Crystal; Symmetry; Case; Theory; Remark; Result; measured
D03 Fe3Si; -; -; MACE-MPA-0 (machine-learned potential); without LO-TO splitting; highest optical phonon frequency at Γ 293 cm-1; -
clinoenstatite (MgSiO3); P21/c; +3.6% uniaxial strain along [100]; PBEsol; -; "a 9.733 angstrom; b 8.716 angstrom; c 5.145 angstrom; ρ 3.148 g/cm³; mean nearest-neighbour (NN) spacing 1.705 angstrom; minimum first-shell distance around O 1.600 angstrom"; "MgSiO3 (P21/c): a = 9.604, b = 8.81, c = 5.175 Å (293 K, powder X-ray diffraction, on the paper's own axes); unstrained MgSiO3 (clinoenstatite, P21/c): density = 3.21 g/cm³ (typical value for natural mineral)"